Simulation summary

At the PBE0 level, Ge2Ga2O5 (P-3m1) shows a calculated electronic band gap of 1.84 eV.
At the DFT (r2SCAN) level, Rb3PbMn2F9 (P4/mmm) shows a magnetic moment per atom of 0.00 Bohr magnetons per atom.
At the optB88-vdW level, Sn4S2SeTe (C2/m) shows a ΔHf of -0.49 eV per atom.
At the DFT (PBEsol) level, Ag2TaNbO6 (R3) shows a calculated direct band gap of 1.995 eV.
At the HSE06@PBE level, wurtzite magnesium oxide shows a calculated electronic band gap of 4.99 eV. In experiments on MgO (Fm-3m), the band gap is 7.77 eV (reflectance).
At the PET-OMAD-S (machine-learned potential) level, ZrTiSi2 (Pmn21) shows an arithmetic mean of the Voigt and Reuss shear moduli of 93.03 GPa and an isotropic Young's modulus in the Voigt–Reuss–Hill (VRH) scheme of 228.9 GPa.
At the RPBE level, MnFeNi2 (Pmmm) (+1% biaxial strain in the (100) plane) shows a magnetic moment per atom of 1.89 Bohr magnetons per atom.
At the DFT (r2SCAN) level, LaTiNO2 (Pmma) shows a unit cell dimension a of 5.621 Å, a unit-cell parameter b of 3.854 Å, a lattice constant c of 5.682 Å, a crystallographic density Dx of 6.279 g/cm³ and a mean nearest-neighbour (NN) spacing of 2.083 Å.
At the DFT (PBEsol) level, AuCu3-type LuGa3 shows a N(E) within ~0.2 eV of EF of 0.379 states/eV per atom, a ⟨vF⟩ of 7.912 10⁵ m/s, an arithmetic mean of the Voigt and Reuss shear moduli of 45.67 GPa, an isotropic Young's modulus in the Voigt–Reuss–Hill (VRH) scheme of 115.0 GPa, a C11 of 138.8 GPa and a C12 of 49.73 GPa.
At the rigid-ion Morse (force field) level, SnSiO4 (P2_1) (ε_biax = +0.5% in the (010) plane) (remark: doubtful: it relaxed to a cell whose proportions differ from the given one's by over 8%) shows a strain energy of 0.101 meV per atom and an average in-plane normal stress (+ tensile, − compressive) of 0.200 GPa.
According to DFT (PBE), cobalt disilicide (P6/mmm) has a crystallographic density Dx of 5.095 g/cm³, a mean nearest-neighbour (NN) spacing of 2.435 Å, a unit cell dimension a of 4.168 Å, a lattice constant c of 2.493 Å and a shortest distance between cobalt and a neighbouring atom of 2.493 Å. In the lab, CoSi2 (cubic, Fm-3m) shows a density of 4.95 g/cm³.
At the DFT (PBEsol) level, Ta3Nb3C2N4 (Cm) (ε_biax = -1% in the (001) plane) shows a volume of 10.5 Å3/atom.
At the DFT (LDA) level, GaAlP2 (P3m1) (+3% [0001] uniaxial strain) (remark: without LO-TO splitting) shows a highest phonon wavenumber at q = 0 (without LO–TO splitting) of 434 cm^-1.
At the DFT (PBEsol) level, HfTi7Si8 (Fmmm) (ε_biax = +2% in the (100) plane) shows a volume of 14.8 Å3/atom.
At the MACE-MPA-0 (machine-learned potential) level, CdZnO2 (P3m1) ([0001]–[1-100] shear strain: +4.5%) shows a strain energy of 1.621 meV per atom and a stress in shear of 0.779 GPa.
At the LAK level, Re2S2SeTe (P3m1) (remark: doubtful: it includes the strain energy of another functional's geometry) shows a ΔHf of -0.07 eV per atom.
At the DFT (PBE) level, MnGeO4 (Cmmm) (remark: not the ground state) shows a volume of 9.7 Å3/atom.
At the DFT (PBEsol) level, InGa2N3 (P3m1) (under uniaxial strain of +2.4% in the [1-100] direction, other dimensions fixed) shows a mean nearest-neighbour (NN) spacing of 1.978 Å, a shortest N–neighbor distance in the first coordination shell of 1.926 Å and a longest N bond length in the first coordination shell of 2.177 Å.
According to revPBE+D3(BJ), zinc silicon nitride (P3m1) has a harmonic mean of the directional hole effective masses of 0.684 mₑ.
According to PBE0, 1T-hafnium disulfide (P-3m1) has a calculated direct band gap of 3.476 eV.
According to PET-OMat-S (machine-learned potential), In2GaB2P5 (R3m) has a bulk modulus K of 79 GPa.
At the DFT (r2SCAN) level, carobbiite (potassium fluoride) shows a volume of 18.8 Å3/atom. In experiments on it, the volume is 19.11 Å³/atom (diffraction).
At the DFT (LDA) level, a sheet of Ba2SnGeSe4 shows a mean nearest-neighbour (NN) spacing of 2.818 Å, a thickness between the outermost atoms of 9.182 Å, a unit cell dimension a of 4.253 Å, a unit-cell parameter b of 4.613 Å and an average distance from the Se site to the atoms in its nearest-neighbour shell of 3.020 Å.
According to rVV10, VFeP2S6 (C2) has a volume of 19.5 Å3/atom.
At the DFT (r2SCAN) level, BaP2V2O8 (P-3) shows a magnetic moment per atom of 0.00 Bohr magnetons per atom.
At the DFT (PBE) level, TiMo2 (I4/mmm) shows a C33 of 318.5 GPa, a C44 of 68.89 GPa, a polarization-averaged intraband plasma energy of 6.114 eV, a basal-plane Drude plasma energy ħω_p of 6.813 eV, a ħω_p,c of 4.397 eV and a (ρλ)_avg over directions of 7.698 10⁻¹⁶ Ω m².
At the HSE06@PBE level, GaAl3N4 (Pm) (under uniaxial strain of +3.6% in the [100] direction, other dimensions fixed) shows a calculated electronic band gap of 4.46 eV. When Al0.75Ga0.25N (alloy, wurtzite, P63mc) is measured, the band gap is 5.25 eV (film, 300 K, deep-UV photoluminescence).
At the revPBE level, AlInN2 (P-4m2) shows a ΔHf of -0.57 eV per atom.
According to PET-OMat-S (machine-learned potential), Mg2CoAg (P4/mmm) has an arithmetic mean of the Voigt and Reuss shear moduli of 34.29 GPa, an isotropic Young's modulus in the Voigt–Reuss–Hill (VRH) scheme of 89.28 GPa, a C11 of 109.1 GPa, a C12 of 59.09 GPa, a C13 of 65.11 GPa and a C33 of 83.48 GPa.
According to SevenNet-0 (machine-learned potential), LiSbS2 (C2/c) has a volume of 21.6 Å3/atom.
At the DFT (PBE) level, SnGeO4 (Cmmm) (+1.5% [100] uniaxial strain) shows a calculated direct band gap of 0.544 eV.
At the MACE-MPA-0 (machine-learned potential) level, Ac2ZnSn (Fm-3m) (ε_biax = -0.5% in the (001) plane) shows a wavenumber of the lowest-lying optical phonon at the Brillouin zone centre (negative if imaginary) of 71.20 cm^-1.